First-principles data

Q: What does M06-SX give for PbTe (No. 194)?
A: The calculated energy gap is 0.51 eV.
When PbTe (Fm-3m) is measured, the band gap is 0.29 eV (powder, diffuse reflectance).

Q: What does HSE give for Na<sub>2</sub>ZnFeF<sub>6</sub> (No. 38) (periodic 2/2 multilayer)?
A: The calculated energy gap is 2.94 eV.

Q: What does r²SCAN give for RuSiTe<sub>4</sub> (No. 14) (periodic 1/1 multilayer)?
A: The calculated energy gap is 0.00 eV.

Task: estimate the LDA result for SnSeS (No. 156) (periodic 3/3 multilayer).
Answer: calculated energy gap 0.51 eV
When SnSeS (alloy, P-3m1) is measured, the band gap is 1.59 eV (nanostructure, diffuse reflectance).

Q: What does DD-RSH-CAM give for RbBaP (No. 216)?
A: The calculated energy gap is 1.91 eV.

Q: What does PBEsol+DMFT give for LuNi<sub>2</sub>Sb (No. 194)?
A: The calculated energy gap is 0.00 eV.

Q: What does PBEsol+DMFT give for BaSrRuNbO6 (R-3m) (2 + 2 superlattice)?
A: The calculated energy gap is 0.00 eV.

Q: What does HISS give for HfTiCo₂B₆ (Amm2, no. 38) (superlattice, 1/1 stacking)?
A: The calculated energy gap is 0.00 eV.

Task: estimate the r²SCAN result for LaPtGaN (No. 129).
Answer: calculated energy gap 0.00 eV

Q: What does GGA-PBEsol give for BaCo<sub>2</sub>GaAs (No. 67) (periodic 2/2 multilayer)?
A: The calculated energy gap is 0.00 eV.

Q: What does r²SCAN give for NiAs-type SnCu?
A: The calculated energy gap is 0.00 eV.

Task: estimate the HSE result for Fe<sub>4</sub>MnCoPt<sub>4</sub>Ni<sub>2</sub> (No. 99) (periodic 1/1 multilayer).
Answer: calculated energy gap 0.00 eV